GFN1-xTB (tight binding) run on 21R-SiC, biaxial ε_∥ = -0.8%, (10-10) plane finished: hole mass (harmonic mean over directions) = 0.932 m_e [expt.: unstrained SiC (phase not stated): hole mass 1 m_e]
GFN1-xTB (tight binding) run on lonsdaleite (C) (P6_3/mmc, No. 194) finished: hole mass (harmonic mean over directions) = 0.549 m_e [expt.: C (diamond, Fd-3m): hole mass 1.1 m_e (300 K)]
PBEsol run on AuCs2PBr6 (P4/mmm, No. 123), cell parameters taken from Cs2AuPI6 (remark: doubtful: the k-mesh, or the interpolation on it, may be too coarse) finished: density of states within about 0.2 eV of the Fermi level = 0.184 states/eV per atom
PBEsol run on NbNF (Cmmm, No. 65) finished: volume = 12 Å³/atom
PBE run on ordered CoGe1.75Si0.25 (C2, No. 5) finished: shortest distance from Si to its first shell of neighbours = 2.418 Å, longest distance from Si to its first shell of neighbours = 2.420 Å
PET-OMat-S (machine-learned potential) run on Hg3PbSe2Te2 (R3m, No. 160) (remark: without LO-TO splitting) finished: highest zone-center phonon = 122 cm-1
PBEsol run on Co3NiGe4 (R3), +1.6% biaxial strain in the (0001) plane (remark: doubtful: the k-mesh, or the interpolation on it, may be too coarse) finished: density of states within about 0.2 eV of the Fermi level = 0.444 states/eV per atom
RPBE run on TaLaCa2O6 (I4/m, No. 87) (remark: doubtful) finished: electron effective mass = 0.94 m_e
HSE06@PBE run on Al2Ga2InYP6 (Cm, No. 8), under biaxial strain of -2.4% in the (010) plane, other dimensions fixed finished: calculated smallest direct gap = 2.026 eV
PBE run on Mg2SrSb2 (P-3m1, No. 164) finished: volume = 31 Å³/atom [expt.: volume 29.96 Å³/atom (diffraction)]
rev-vdW-DF2 run on TaSi4C5 (P3m1, No. 156), biaxial ε_∥ = +1.5%, (0001) plane finished: density of states within about 0.2 eV of the Fermi level = 0.253 states/eV per atom
r²SCAN run on Sn3N4 (P31c, No. 159) finished: lattice constant a = 9.116 Å, lattice constant c = 6.590 Å, density = 5.772 g/cm³, mean distance to the nearest neighbour = 2.031 Å, shortest distance from Sn to another atom = 2.025 Å [expt.: Sn3N4 (γ, spinel, Fd-3m): density 7.42 g/cm³]
PBEsol run on MoNbHf2N4 (P-6m2, No. 187), biaxial ε_∥ = +1%, (0001) plane finished: strain normal to the (0001) plane = -0.637 %
Stillinger-Weber (force field) run on ZnS (P3m1, No. 156) finished: volume = 20 Å³/atom [expt.: ZnS (8-layer polytype, P63mc): volume 19.71 Å³/atom (diffraction)]
PBEsol run on Heusler AlTaRu2 (Fm-3m) finished: density of states within about 0.2 eV of the Fermi level = 0.035 states/eV per atom
r²SCAN run on KBSi2O6 (P2_12_12_1, No. 19), -1.5% [001] uniaxial strain finished: energy relative to the unstrained cell = 1.284 meV/atom, uniaxial stress, positive in tension = -2.232 GPa
LDA run on TlCr2 (I4/mmm, No. 139) finished: density of states within about 0.2 eV of the Fermi level = 0.914 states/eV per atom, mean Fermi velocity = 3.088 10⁵ m/s
PBEsol run on Rb3Ge3Br2ClI6 (Cm, No. 8) finished: lattice constant a = 13.45 Å, lattice constant b = 8.256 Å, lattice constant c = 9.968 Å, density = 4.301 g/cm³, mean distance to the nearest neighbour = 2.874 Å, β of the conventional cell = 93.49 °
PBE run on PbLiP (P4_2/mmc, No. 131) finished: volume = 27 Å³/atom
PBE run on Al5CuMoW (P4/mmm, No. 123), biaxial ε_∥ = +0.8%, (001) plane (remark: doubtful) finished: strain normal to the (001) plane = -0.373 %
HSE06@PBE run on AlInO3 (R3c, No. 161) finished: calculated band gap = 4.0 eV
r²SCAN run on Mn2Ho2O7 (Fd-3m, No. 227) (remark: 4f levels left out) finished: calculated gap between filled and empty bands at the mesh's k-points, which can be wider than the band gap (0 if under 0.1 eV) = 1.56 eV
PBE run on InMn3C (Pm-3m, No. 221), without spin polarization finished: calculated band gap = 0.0 eV
PET-OMAD-S (machine-learned potential) run on ordered InP0.4As0.4Sb0.2 (R3m, No. 160) finished: formation energy = -0.1 eV/atom
LDA run on Nb3ZrHf2N6 (P3m1, No. 156), biaxial ε_∥ = -1%, (0001) plane finished: lattice constant a = 3.101 Å, lattice constant c = 15.43 Å, density = 10.48 g/cm³, mean distance to the nearest neighbour = 2.194 Å, shortest distance from Hf to its first shell of neighbours = 2.192 Å, longest distance from Hf to its first shell of neighbours = 2.206 Å
PBE run on ordered Ga0.25In0.75N (Pm, No. 6), biaxial ε_∥ = -1%, (001) plane finished: volume = 15 Å³/atom
PBEsol run on ordered Si0.5Ge0.5 (P3m1, No. 156), biaxial ε_∥ = +2%, (0001) plane finished: lattice constant a = 4.001 Å, lattice constant c = 12.77 Å, density = 3.780 g/cm³, mean distance to the nearest neighbour = 2.403 Å, shortest distance from Si to its first shell of neighbours = 2.351 Å, longest distance from Si to its first shell of neighbours = 2.436 Å
LDA run on Sn6C5Ge (P31m) finished: calculated smallest direct gap = 0.345 eV
GW (G0W0@PBE) run on ordered Hf0.5Zr0.5S2 (P-3m1, No. 164), biaxial ε_∥ = +0.8%, (0001) plane finished: calculated band gap = 1.6 eV
SCAN run on RuPbSr2O6 (I4/m, No. 87) finished: density of states within about 0.2 eV of the Fermi level = 0.989 states/eV per atom, largest spin moment on one atom = 0.001 μB
r²SCAN run on thortveitite-type V2Cd2O7, biaxial ε_∥ = -1.2%, (001) plane finished: electron effective mass = 1.59 m_e
PBE run on beta-Si3N4, initial symmetry P63/m (remark: without LO-TO splitting) finished: highest zone-center phonon = 1029 cm-1 [expt.: highest zone-centre phonon 1047 cm⁻¹ (Raman)]